Computed values

Task: estimate the r²SCAN result for V$_{3}$NiPt$_{2}$ in P4/mmm.
Answer: mean atomic volume 13.5 Å³ per atom

Task: estimate the PBE result for Ni$_{2}$Be$_{2}$As in P$\bar{3}$m1.
Answer: mean atomic volume 11.7 Å³ per atom

Task: estimate the r2SCAN+U result for LiCaWF8 in I-4.
Answer: mean atomic volume 12.1 Å³ per atom

Q: What does PBE give for CrAsS$_{4}$ in P2/c?
A: The mean atomic volume is 23.1 Å³ per atom.

Task: estimate the r²SCAN result for Mn$_{3}$S$_{4}$ in I4$_{1}$/amd.
Answer: mean atomic volume 19.0 Å³ per atom

Task: estimate the r2SCAN+rVV10 result for CsPt$_{4}$Sb$_{2}$ in I4/mmm.
Answer: mean atomic volume 28.0 Å³ per atom

Task: estimate the r²SCAN result for Na$_{5}$BiUO$_{8}$ in Pmmm.
Answer: mean atomic volume 14.4 Å³ per atom

Task: estimate the PBE result for PbTeS11 in P1.
Answer: mean atomic volume 35.7 Å³ per atom

Task: estimate the PBE result for NaZnAs in P4/nmm.
Answer: mean atomic volume 20.9 Å³ per atom

Task: estimate the r2SCAN+U result for gallia in P2$_{1}$/m.
Answer: mean atomic volume 11.1 Å³ per atom
When Ga2O3 (C2/m) is measured, the volume is 10.44 Å³/atom (273 K, diffraction).

Q: What does PBE give for SrBe$_{2}$N$_{2}$ in I4/mcm?
A: The mean atomic volume is 12.0 Å³ per atom.
In experiments on SrBe2N2 (I4/mcm), the volume is 11.93 Å³/atom (diffraction).

Q: What does HSE06 give for BiB$_{2}$AsO$_{6}$ in P2$_{1}$?
A: The mean atomic volume is 23.9 Å³ per atom.

Task: estimate the r²SCAN result for RbSb$_{2}$F$_{7}$ in C2/m.
Answer: mean atomic volume 17.7 Å³ per atom
Measurements on RbSb2F7 (P21/c) find a volume of 18.00 Å³/atom (diffraction).

Task: estimate the r²SCAN result for Cs$_{2}$Sr$_{3}$Si$_{8}$ in R$\bar{3}$m.
Answer: mean atomic volume 37.2 Å³ per atom

Q: What does r2SCAN+U give for BaCrSi$_{2}$O$_{6}$ in P4/mmm?
A: The mean atomic volume is 14.5 Å³ per atom.

Q: What does r²SCAN give for MgAl$_{2}$GeO$_{6}$ in P$\bar{1}$?
A: The mean atomic volume is 9.0 Å³ per atom.

Q: What does r2SCAN+rVV10 give for Rb3LuBr6 in R-3c?
A: The mean atomic volume is 37.3 Å³ per atom.

Task: estimate the r²SCAN result for LuHfTaO$_{6}$ in Pc.
Answer: mean atomic volume 11.7 Å³ per atom

Task: estimate the r²SCAN result for PrFe2P2 in I4/mmm.
Answer: mean atomic volume 16.5 Å³ per atom

Task: estimate the r²SCAN result for CdZn$_{3}$S$_{4}$ in P$\bar{4}$3m.
Answer: mean atomic volume 20.9 Å³ per atom

Task: estimate the r2SCAN+rVV10 result for KF in Fm-3m (no spin).
Answer: mean atomic volume 18.4 Å³ per atom
In experiments on KF (Fm-3m), the volume is 19.11 Å³/atom (diffraction).

Q: What does r²SCAN give for ScCuGe in R3m (treated as non-magnetic)?
A: The mean atomic volume is 16.6 Å³ per atom.

Task: estimate the r2SCAN+rVV10 result for CrWF$_{6}$ in R$\bar{3}$.
Answer: mean atomic volume 12.2 Å³ per atom

Q: What does HSE06 give for TlAuF$_{2}$ in I4/mcm?
A: The mean atomic volume is 21.2 Å³ per atom.